DFT results

When tetragonal NaScHf₂O₆ [I-42m] is calculated with GGA-PBE, the volume is 12.5 Å^3/atom.

We ran LDA on cubic NaPF₆ (sodium hexafluorophosphate) [Fm-3m] and found that its volume is 13.9 Å^3/atom. Experiment gives NaPF6 (Fm-3m) a volume of 13.79 Å³/atom (diffraction).

We ran GGA-PBE on hexagonal Ga₂AlP₃ [P6₃mc] and found that its electron effective mass is 0.34 m₀.

When orthorhombic Ba₂CaAs₂ [Cmc2₁] (biaxially strained by +3.6% in the (001) plane) is calculated with PBE+D3 (remark: doubtful: it includes the strain energy of another functional's geometry), the total energy per atom referenced to zero strain is 5.349 meV atom⁻¹.

When tetragonal LaMnZn₂ [P4/mmm] (with the lattice vectors of LaMnAu₂) is calculated with GGA-PBEsol, the density of states within about 0.2 eV of the Fermi energy is 0.827 states/eV per atom, the mean magnitude of the group velocity on the Fermi surface is 3.307 10⁵ m/s, the DOS spin polarization near EF is -20.44 % and the maximum local spin moment is 3.541 μB.

We ran GGA-PBE on rhombohedral In₂ScAl₂N₅ [R3m] (with the lattice vectors of In₂GaAl₂N₅) and found that its mean NN distance is 1.967 angstrom and its average distance from the Sc site to its 4 nearest neighbors is 2.056 angstrom.

We ran MACE-MPA-0 (machine-learned potential) on tetragonal Sr₂HfPbO₆ [P4/mmm] and found that its c44 is 64.88 GPa.

When HfVTi2O8 [Cmm2] (+1% biaxial strain in the (100) plane) is calculated with GGA-PBE, the net magnetic moment μ is 0.08 μB per atom.

We ran GGA-PBE on NiTi2 [Fm-3m] and found that its density is 5.135 g/cm3, its mean NN distance is 2.531 angstrom, its lattice parameter a is 5.846 angstrom and its average distance from the Ti site to its 4 nearest neighbors is 2.531 angstrom.

When VTa2NbO8 [Cmm2] (+1% biaxial strain in the (001) plane) is calculated with LDA, the density of states within about 0.4 eV of the Fermi energy is 0.445 states/eV per atom, the DOS spin polarization near EF is 23.07 % and the maximum local spin moment is 1.919 μB.

When trigonal CdZnS₂ [P3m1] (biaxially strained by -1.5% in the (0001) plane) is calculated with Stillinger-Weber (force field), the total energy per atom referenced to zero strain is 4.844 meV atom⁻¹ and the mean in-plane stress (negative in compression) is -2.321 GPa.

When rhombohedral Li₄Rh₂HgSi [R3m] is calculated with GGA-PBE, the density of states within about 0.2 eV of the Fermi energy is 0.384 states/eV per atom.